Q: What does r²SCAN+SOC give for Mo2AlC [P63/mmc] (at the lattice parameters of Ta2AlC)?
A: The DOS near EF (about ±0.2 eV) is 0.555 states/eV per atom.

Q: What does MACE-MPA-0 (machine-learned potential) give for Na2MgSiSe4 [I-42m]?
A: The E_f is -0.95 eV atom⁻¹.

Task: estimate the PET-MAD-S 1.6 (machine-learned potential) result for Sc3Zn4Si2 [P-62m].
Answer: elastic stiffness c44 83.11 GPa, Poisson's ratio (Hill) 0.214, vL (polycrystal) 5.970 km/s, transverse wave speed cT in a polycrystalline solid 3.600 km/s and Debye characteristic temperature from elastic data 466.6 K

Q: What does rVV10 give for SrPbCu2O2Se2 [P3m1] (at the lattice parameters of SrPbCu2O2S2)?
A: The DOS near EF (about ±0.2 eV) is 0.781 states/eV per atom.

Task: estimate the HSE06 result for SrRuTeO6 [P312] (P = 5 GPa).
Answer: magnetic moment 0.22 μ_B/atom

Q: What does HSEsol give for LiSr2AgO4 [P4/mmm] (remark: doubtful)?
A: The mh* (harmonic average over directions) is 0.961 m₀.

Task: estimate the HSE06 result for Nb4B2SnO [P-6m2].
Answer: DOS near EF (about ±0.2 eV) 0.360 states/eV per atom

Q: What does PBEsol give for Al6N5As [P31m]?
A: The Hill-averaged shear modulus GH is 93.13 GPa, the Hill Young's modulus EH is 235.4 GPa, the elastic stiffness c11 is 298.3 GPa, the elastic stiffness c12 is 114.6 GPa and the elastic stiffness c13 is 86.65 GPa.

Q: What does PBEsol give for alpha-cristobalite silica (+2% (100) biaxial strain)?
A: The E_strain is 0.723 meV/atom and the average in-plane normal stress (+ tensile, − compressive) is 0.757 GPa.

Task: estimate the PBEsol result for SrSnS2 [Pm].
Answer: K0 45 GPa

Q: What does PET-OMAD-S (machine-learned potential) give for Ag2PdPt5 [Amm2]?
A: The E_f is 0.05 eV atom⁻¹.

Task: estimate the r2SCAN result for HfSi5C4Ge2 [P3m1].
Answer: E_f 0.12 eV atom⁻¹

Q: What does rSCAN give for NiCuAl2 [P3m1]?
A: The E_f is -0.10 eV atom⁻¹.

Q: What does vdW-DF3-opt2 give for RbLiWO4 [I-4]?
A: The calculated VBM–CBM gap is 4.82 eV.

Q: What does PBEsol give for LiSn2I5 [C2]?
A: The V/N is 37.9 Å³/atom.

Q: What does PBE0 give for Sn3Ge3Se2Te4 [Cm] (P = 3 GPa)?
A: The calculated VBM–CBM gap is 0.77 eV.

As measured, unstrained NbCr2 (Fd-3m) has a volume of 14.13 Å³/atom (diffraction).
Task: estimate the PBEsol result for C15 NbCr2 [Fd-3m] (+1.5% biaxial strain in the (001) plane).
Answer: V/N 13.6 Å³/atom

Q: What does r2SCAN give for Rb2Fe3IrAs4 [C222] (remark: doubtful)?
A: The calculated VBM–CBM gap is 0.00 eV.

Q: What does PET-OMat-S+D3(BJ) (machine-learned potential) give for Sn3Si2Ge [Imm2] (-1.5% (001) biaxial strain)?
A: The E_strain is 3.454 meV/atom and the average in-plane normal stress (+ tensile, − compressive) is -1.388 GPa.

Task: estimate the r2SCAN result for BaAg2SiSe4 [I-42m] (ε_biax = +1.5% in the (001) plane, all other strains zero) (remark: without LO-TO splitting).
Answer: ω_max(Γ) 398 cm^-1

Q: What does PBEsol on HSE06 bands+SOC give for Zn2SeTe [R3m] (remark: doubtful)?
A: The μh,ab (300 K) is 235.4 cm²/Vs, the μh (∥ c, 300 K) is 46.25 cm²/Vs, the average hole drift mobility in the plane of strain at room temperature is 235.4 cm²/Vs and the μh,⊥ (⊥ to strained plane, T = 300 K) is 46.25 cm²/Vs.

Q: What does LDA+U give for SrMoSe4 [I41/a]?
A: The V/N is 27.4 Å³/atom.

Q: What does HSE06 give for Cd2HgZnTe4 [P3m1] (under +4.5% shear between [0001] and [11-20])?
A: The calculated lowest direct bandgap is 0.957 eV, the E_strain is 2.947 meV/atom and the shear stress is 0.620 GPa.

As measured, CdP2 (Pna21) has a volume of 23.07 Å³/atom (diffraction).
Task: estimate the rVV10 result for CdP2 (cadmium diphosphide) [P-3m1].
Answer: V/N 23.2 Å³/atom